First-principles data

| Compound | Symmetry | Case | measured | Method | Remark | Result |
|---|---|---|---|---|---|---|
| MgCdSSe | No. 26 | (010) slab, 7.2 Å thin film | - | PET-OMAD-S+D3(BJ) (machine-learned potential) | - | surface energy per unit area 0.55 J m-2 |
| titanium iron cobalt antimonide Ti2FeCoSb2 | No. 122 | (110) slab, 8.3 Å thin film | - | WC | - | magnetization M 0.13 μB/atom |
| Pt3Pd5 intermetallic | No. 166 | Ni on the Pd site (NiPd) (site 3 of 3), 1 of 20 replaced | - | WC | doubtful: it includes the strain energy of another functional's geometry | ΔE_sub 0.13 eV |
| lutetium zirconium titanium oxide Lu4Zr3TiO14 | No. 166 | - | - | OFR2 | - | average electron effective mass 0.63 mₑ |
| titanium antimonide Ti5Sb3 | - | film with its surfaces parallel to the (101) planes, approx. thickness 7 Å, Hf instead of the outermost Ti | - | mBEEF | - | DOS within ~0.2 eV of E_F 0.896 states/eV per atom |
| Ca3LaNi8 intermetallic | No. 160 | neutral Ni vacancy (VNi) (site 1 of 4), relative to the pure elements, supercell of 36 atoms | - | DFT-HSE06 | doubtful: it includes the strain energy of another functional's geometry | defect formation enthalpy ΔH_f 1.27 eV |
| khatyrkite (Al2Cu) | - | Ta on the Cu site (TaCu), doped with 25% tantalum | - | DFT (LDA) | - | DOS within ~0.4 eV of E_F 0.410 states/eV per atom |
| Y3ScO6 | Cmc21 | neutral Sc-on-Y antisite (6-fold site), 40-atom cell | - | r²SCAN+rVV10 | - | calculated width of the largest electronic gap close to E_F 4.304 eV; calculated HOMO-LUMO gap 4.304 eV |
| zinc molybdenum oxide Zn2Mo3O8 | No. 186 | - | a = 5.782, c = 9.934 Å (293 K, diffraction) | DFT-HSE06 | doubtful: this method may have relaxed the cell to another structure than the given one | lattice constant a 5.720 Å; cell length c 10.48 Å |
| cesium calcium cadmium iodide Cs2CaCdI6 | No. 164 | - | - | DFT (LDA) | - | calculated direct band gap 2.179 eV |
| ordered Hf1.5Zr0.5Rh | No. 123 | (110) slab, 4.6 Å thin film | - | DFT-r2SCAN | - | vacuum work function 3.89 eV |
| Si6CGe5 | No. 5 | - | - | MGGAC | - | calculated band gap E_g 0.89 eV |
| ZrCuGa intermetallic | No. 216 | - | - | DFT (LDA) | doubtful: it includes the strain energy of another functional's geometry | heat of formation -0.44 eV atom⁻¹ |
| Rb2Li2PbO4 | C2/m | - | - | DFT-PBEsol | - | volume 14.3 Å³/atom |
| SiSe2 | No. 115 | two-dimensional (2D) nanosheet, 3-layer slab | bulk SiSe2 (phase not stated): band gap 2.4 eV | LDA+SOC | - | calculated band gap E_g 0.88 eV |
| CoPtCu4Al intermetallic | No. 6 | - | - | PBEsol+DMFT | - | maximum long-time d-shell magnetic moment in the paramagnetic phase 1.178 μB; largest instantaneous d-shell magnetic moment 1.718 μB; effective mass enhancement 2.051 |
| Ta5Cu | C2/m | (110) surface, 12.8 Å film | - | DFT-r2SCAN | - | mean nearest-neighbour (NN) spacing 2.712 Å; film thickness t from the outermost nuclear positions 11.33 Å; smallest interatomic separation 2.630 Å |
| Sr3CaHf4Sb8 | R-3m | - | - | DFT-PBEsol | - | heat of formation -0.75 eV atom⁻¹ |
| hafnium palladium germanide HfPdGe | No. 62 | - | - | DFT-r2SCAN | - | heat of formation -0.86 eV atom⁻¹ |
| ordered Ge2.5Si1.5C | No. 44 | - | - | rev-vdW-DF2 | - | DOS within ~0.2 eV of E_F 0.102 states/eV per atom |
| IrAsTe | No. 14 | - | - | r²SCAN+SOC | doubtful: it includes the strain energy of another functional's geometry | heat of formation -0.48 eV atom⁻¹ |
| FeNi6 | R-3 | - | - | HISS | - | magnetization M 1.16 μB/atom |
| CoNi2 | - | (0001) film, about 12 Å thick ({111} on the underlying cubic axes), with Fe for the outermost Ni | - | DFT (LDA) | - | vacuum work function 5.53 eV |
| bismuth iron aluminum oxide BiFeAl2O6 | No. 146 | - | - | DD-RSH-CAM | not the ground state | calculated width of the largest electronic gap close to E_F 4.111 eV; calculated HOMO-LUMO gap 4.111 eV; maximum site-projected spin moment 4.382 μB |
| Mg4RhAu2Ag intermetallic | No. 166 | - | - | DFT-r2SCAN | - | DOS within ~0.2 eV of E_F 0.316 states/eV per atom |
| Ti2Pt3Zn intermetallic | No. 12 | (100) slab, 8.2 Å thin film | - | SOGGA | - | DOS within ~0.2 eV of E_F 0.689 states/eV per atom; electron spin polarization in an energy window around E_F 19.48 %; maximum site-projected spin moment 0.381 μB |
| β-TiCu4 | - | - | - | r²SCAN+D3(BJ) | - | DOS within ~0.4 eV of E_F 0.384 states/eV per atom |
| LaRh6Ge3As | No. 187 | - | - | HSEsol | - | DOS within ~0.4 eV of E_F 0.252 states/eV per atom |
| Ag6SnSO8 | No. 141 | - | - | DFT-PBEsol | - | heat of formation -0.70 eV atom⁻¹ |
| LiZrRhPb intermetallic | No. 216 | - | - | DFT-PBEsol | - | lowest Γ-point phonon frequency excluding acoustic modes (imaginary reported as negative) 148.2 1/cm |
| lithium manganese fluoride LiMnF4 | No. 14 | (010) slab, 4.6 Å thin film | - | LDA+U | - | E_vac − E_CBM 5.56 eV |
| MgIn6Sn2 | P-3m1 | (0001) surface, 9.9 Å film | - | LDA (VWN) | doubtful: it includes the strain energy of another functional's geometry | surface energy per unit area 0.56 J m-2 |